Computed values

Compound  Symmetry  System  expt.  Method  Remark  Result
(100) Ga₅W₂ surface  P4/mbm  slab thickness = 4.5 Å  -  GGA-PBEsol  -  D(E) averaged from about 0.2 eV below to about 0.2 eV above EF 0.414 states/eV per atom
rock-salt NbC  Fm-3m  (001) surface, 9.0 Å film  -  GGA-PBE  -  D(E) averaged from about 0.2 eV below to about 0.2 eV above EF 0.409 states/eV per atom
(0001) CdAg₃ surface  P6₃/mmc  slab thickness = 4.8 Å  -  WC  -  D(E) averaged from about 0.2 eV below to about 0.2 eV above EF 0.355 states/eV per atom
(111) alpha-Cr surface  -  slab thickness = 5.7 Å  -  LDA (VWN)  doubtful  D(E) averaged from about 0.2 eV below to about 0.2 eV above EF 1.171 states/eV per atom
(001) BiPdSb surface  P1̄  slab thickness = 19.0 Å  -  GGA-PBE  -  D(E) averaged from about 0.2 eV below to about 0.2 eV above EF 0.516 states/eV per atom
CoAl  -  (110) film, about 10 Å thick, with Ga for the outermost Al  -  GGA-PBE  -  D(E) averaged from about 0.2 eV below to about 0.2 eV above EF 0.595 states/eV per atom; spin polarisation near the Fermi level -3.92 %; largest local magnetic moment (spin contribution) 0.139 Bohr magnetons
FeSb₂  Pnnm  -  -  LDA  doubtful  D(E) averaged from about 0.2 eV below to about 0.2 eV above EF 0.614 states/eV per atom
(111) Al surface  -  slab thickness = 4.7 Å  -  r²SCAN  doubtful  D(E) averaged from about 0.2 eV below to about 0.2 eV above EF 0.560 states/eV per atom
Hf2P3I3  Pm  sheet, 1 layer  -  GGA-PBE  -  D(E) averaged from about 0.2 eV below to about 0.2 eV above EF 0.242 states/eV per atom
Cu3Al2  C2/m  -  -  GGA-PBEsol  -  D(E) averaged from about 0.2 eV below to about 0.2 eV above EF 0.247 states/eV per atom
(110) CoFeTaSc surface  P4mm  slab thickness = 8.7 Å  -  LDA  -  D(E) averaged from about 0.2 eV below to about 0.2 eV above EF 0.788 states/eV per atom; largest local magnetic moment (spin contribution) 0.000 Bohr magnetons
TiNbSi4  F222  (110) surface, 8.3 Å film  -  RPBE  -  D(E) averaged from about 0.2 eV below to about 0.2 eV above EF 0.536 states/eV per atom
(110) NbZrHfN₃ surface  I4mm  slab thickness = 6.7 Å  -  GGA-PBEsol  -  D(E) averaged from about 0.2 eV below to about 0.2 eV above EF 0.459 states/eV per atom
Ni  -  (001) thin film, about 9 Å thick, with iron in place of the outermost nickel  -  GGA-PBE  -  D(E) averaged from about 0.2 eV below to about 0.2 eV above EF 1.222 states/eV per atom; spin polarisation near the Fermi level -69.91 %; largest local magnetic moment (spin contribution) 2.824 Bohr magnetons
fcc Co  -  -  Co (cubic close-packed (fcc), nanocrystalline, Fm-3m): ordered moment 1.8 μB (film, 21.6 nm, for Co, 300 K, SQUID magnetometry)  WC  -  D(E) averaged from about 0.2 eV below to about 0.2 eV above EF 1.186 states/eV per atom; average band velocity magnitude at EF 3.692 10⁵ m/s; spin polarisation near the Fermi level -73.43 %; largest local magnetic moment (spin contribution) 1.690 Bohr magnetons
SbVN2Cl2  R3m  sheet, 1 layer  -  vdW-DF-C09  -  D(E) averaged from about 0.2 eV below to about 0.2 eV above EF 0.389 states/eV per atom; spin polarisation near the Fermi level 16.93 %; largest local magnetic moment (spin contribution) 0.327 Bohr magnetons
(110) NiCoGeSi surface  Pmm2  slab thickness = 9.0 Å  -  GGA-PBEsol  -  D(E) averaged from about 0.2 eV below to about 0.2 eV above EF 0.641 states/eV per atom
SnGeSb2  R3m  (11-20) surface, 4.8 Å film  -  GGA-PBEsol  -  D(E) averaged from about 0.2 eV below to about 0.2 eV above EF 0.360 states/eV per atom
HgPd  -  (110) thin film, about 11 Å thick, with indium in place of the outermost mercury  -  r²SCAN  doubtful  D(E) averaged from about 0.2 eV below to about 0.2 eV above EF 0.342 states/eV per atom
(101̄0) VSc₂N₃ surface  P3̄m1  slab thickness = 13.3 Å  -  GGA-PBE  -  D(E) averaged from about 0.2 eV below to about 0.2 eV above EF 0.411 states/eV per atom
B2 FeRh  Pm-3m  (110) surface, 10.5 Å film  -  GGA-PBEsol  doubtful  D(E) averaged from about 0.2 eV below to about 0.2 eV above EF 0.927 states/eV per atom
(110) Ni₂PtFe surface  Pmmm  slab thickness = 4.2 Å  -  LDA  -  D(E) averaged from about 0.2 eV below to about 0.2 eV above EF 1.186 states/eV per atom; spin polarisation near the Fermi level -56.14 %; largest local magnetic moment (spin contribution) 2.893 Bohr magnetons
(110) body-centered cubic V surface  -  slab thickness = 12.6 Å  -  revPBE  -  D(E) averaged from about 0.2 eV below to about 0.2 eV above EF 1.619 states/eV per atom
GaSb  I-4m2  (100) surface, 21.8 Å film  -  GGA-PBEsol  doubtful  D(E) averaged from about 0.2 eV below to about 0.2 eV above EF 0.383 states/eV per atom
(100) Mo₃WN₂ surface  Imm2  slab thickness = 4.2 Å  -  r²SCAN+rVV10  doubtful  D(E) averaged from about 0.2 eV below to about 0.2 eV above EF 0.780 states/eV per atom
(112̄0) GaInLi₃ surface  R3m  slab thickness = 11.5 Å  -  GGA-PBEsol  doubtful  D(E) averaged from about 0.2 eV below to about 0.2 eV above EF 0.302 states/eV per atom
B2 HfCo  Pm-3m  (110) surface, 4.5 Å film  -  PW91  -  D(E) averaged from about 0.2 eV below to about 0.2 eV above EF 0.791 states/eV per atom; largest local magnetic moment (spin contribution) 0.000 Bohr magnetons
(010) MoPt2-type Ni₂V surface  -  slab thickness = 7.0 Å  -  LDA  -  D(E) averaged from about 0.2 eV below to about 0.2 eV above EF 1.240 states/eV per atom
HfZrSe2Te2  Pm  -  -  GGA-PBE  -  D(E) averaged from about 0.2 eV below to about 0.2 eV above EF 0.202 states/eV per atom
(111) delta′-Al₃Li surface  -  slab thickness = 11.6 Å  -  PBE+D2  doubtful  D(E) averaged from about 0.2 eV below to about 0.2 eV above EF 0.402 states/eV per atom
PtAs₂  -  (001) thin film, about 11 Å thick, with bismuth in place of the outermost arsenic  -  LDA  -  D(E) averaged from about 0.2 eV below to about 0.2 eV above EF 0.482 states/eV per atom
TaW  Cmme  -  -  GGA-PBEsol  -  D(E) averaged from about 0.2 eV below to about 0.2 eV above EF 0.694 states/eV per atom; average band velocity magnitude at EF 5.962 10⁵ m/s